Computed values

CsHF in C2/m, -1.5% uniaxial strain along [100]
functional: PBEsol
calculated direct band gap: 5.594 eV

MgZnCdHgSe4 in I-4
functional: HSE06
calculated direct band gap: 1.647 eV

ZrGeO4 in Cmmm, +3% biaxial strain in the (001) plane
functional: PBEsol
calculated direct band gap: 1.309 eV

SrWS4 in I4_1/a, same cell size and shape as CaWS4
functional: HSE06
calculated direct band gap: 1.969 eV

AgLaO2 in R-3m
functional: DSH
calculated direct band gap: 5.534 eV

3C-silicon carbide
functional: DD-RSH-CAM
calculated direct band gap: 6.001 eV
experiment: smallest direct gap 6.0 eV (3C, 298 K)

CsKH2 in R3m, on the lattice of RbKH2
functional: DD-r2SCANH
calculated direct band gap: 5.204 eV

InGaAl2N4 in R3m
functional: PBEsol
calculated direct band gap: 1.005 eV

BaMgO2 in P3_121
functional: EV93
calculated direct band gap: 4.112 eV

Ti2HgCl4 in C2/m
functional: LDA
calculated direct band gap: 0.268 eV

Li2Be2PBi in P4mm
functional: PBEsol
calculated direct band gap: 0.549 eV

In2AlP2Sb in P3m1, same cell size and shape as In2AlP2As
functional: HSE06
calculated direct band gap: 1.340 eV

SrPdO3 in P6_322
functional: HSE06
calculated direct band gap: 3.602 eV
hole conductivity effective mass (directional harmonic mean): 2.666 m_0

selenium monosulfide in P1
functional: HSEsol
calculated direct band gap: 2.963 eV

Pb4Zn2Se5Te in P-3m1, on the lattice of Pb4Cd2Se5Te
functional: r2SCAN
remark: doubtful: the gap is so narrow that the bands may be crossed or inverted
calculated direct band gap: 0.621 eV

half-Heusler HfPdSn
functional: LAK
calculated direct band gap: 1.755 eV

LaNiBi in F-43m
functional: HSE06
calculated direct band gap: 1.397 eV
hole conductivity effective mass (directional harmonic mean): 0.172 m_0

Ga2AlN3 in I-4m2
functional: mBEEF
calculated direct band gap: 2.932 eV
experiment: Ga2AlN3 (alloy, P63mc): band gap 4.09 eV (film, photoluminescence peak)

Zn5Se3STe in Cm, +1% (001) biaxial strain
functional: GW (G0W0 from HSE06)
calculated direct band gap: 2.570 eV

aluminium niobate in F-43m, same cell size and shape as GaNbO4
functional: MS2
calculated direct band gap: 5.256 eV

FrK4Br5 in Immm, uniaxial strain ∥ [010]: +3.6%
functional: HSE06
calculated direct band gap: 5.240 eV

BaCu2HfS4 in I222, uniaxial strain ∥ [100]: +1.2%
functional: GW (G0W0 from r2SCAN)
calculated direct band gap: 2.457 eV

In4Al3P6Sb in Cm, +3% shear deformation between [001] and [010]
functional: DD-RSH-CAM
calculated direct band gap: 1.760 eV

Ca2Cd3Se4Te in Cm, +2.25% strain along the [100] axis, no transverse cell relaxation
functional: HSE06
calculated direct band gap: 1.986 eV
strain energy: 3.444 meV atom⁻¹
σ_uniaxial (tensile > 0): 1.781 GPa

gallium(II) sulfide in R-3m, +1.12% shear deformation between [1-100] and [0001]
functional: LDA
calculated direct band gap: 1.429 eV
experiment: GaS (3-layer polytype, R-3m): band gap 2.55 eV (film, room-temperature photoluminescence)

NaMgP in R-3m
functional: HSE06
calculated direct band gap: 2.416 eV

Ca4PbTe5 in I4/mmm, +3.6% shear deformation between [100] and [001]
functional: HSE06
calculated direct band gap: 1.707 eV
strain energy: 2.366 meV atom⁻¹
τ: 0.639 GPa

Na2NbO3F in I4mm
functional: vdW-DF3-opt1
calculated direct band gap: 2.639 eV

BaCaMgTe3 in Cmcm, +3% (100) biaxial strain
functional: vdW-DF3-opt2
calculated direct band gap: 1.672 eV

GeSi6C in P3m1, same cell size and shape as SnSi6C
functional: GFN1-xTB (tight binding)
remark: doubtful: the gap is so narrow that the bands may be crossed or inverted
calculated direct band gap: 0.015 eV

CsKZn2P2 in P-3m1
functional: evGW@r2SCAN
calculated direct band gap: 1.870 eV

chalcostibite copper antimony disulfide in Pnma
functional: rSCAN
calculated direct band gap: 0.975 eV
experiment: smallest direct gap 1.45 eV (powder, diffuse reflectance)